In experiments on PtS (P42/mmc), the optical gap is 1.4 eV (at an unstated temperature, by diffuse reflectance).
Task: estimate the BEEF-vdW result for platinous sulfide (PtS) in P4$_{2}$/mmc.
Answer: calculated E$_{g}$^dir 0.35 eV